Ca2TiSnO6 [P4/mmm, No. 123], on the lattice of Sr2TiSnO6; PBEsol; calculated minimum vertical band gap 2.445 eV
Cd4SeTe3 [P3m1, No. 156]; PW91; calculated minimum vertical band gap 0.332 eV
Mg3Zn2O5 [R-3m]; LDA; calculated minimum vertical band gap 2.061 eV
YScInN3 [P3m1, No. 156], on the lattice of YScGaN3; GW (G0W0 from PBEsol); calculated minimum vertical band gap 2.900 eV
MgZnO2 [Pmc21]; GW (G0W0 from PBEsol); calculated minimum vertical band gap 3.827 eV [experiment: MgZnO2 (alloy, P63mc): band gap 4.5 eV (film)]
cubic perovskite BaZrO3; PBE0@PBE; calculated minimum vertical band gap 5.954 eV [experiment: smallest direct gap 4.89 eV (cubic perovskite, UV-visible transmittance)]
Al3P2As [P3m1, No. 156]; GW (G0W0 from PBE); calculated minimum vertical band gap 3.129 eV
GaAlO3 [R3c, No. 161], +2.4% uniaxial strain along [0001], other dimensions held; PBEsol; calculated minimum vertical band gap 3.707 eV [experiment: GaAlO3 (alloy, R-3c): band gap 6.45 eV (film, XPS energy-loss onset)]
SnSi3O8 [C2/m, No. 12]; GW (G0W0 from PBE); calculated minimum vertical band gap 5.854 eV
SrSnZr2O6 [Pmm2, No. 25]; PBEsol; calculated minimum vertical band gap 3.025 eV
zincblende ZnTe, at 3 GPa; r2SCAN; calculated minimum vertical band gap 2.065 eV [experiment: ZnTe (F-43m) at ambient pressure: band gap 2.26 eV (bulk)]
B2 CsCl; GW (G0W0 from PBE); calculated minimum vertical band gap 7.485 eV [experiment: band gap 8.3 eV (CsCl type, mostly low-temperature values)]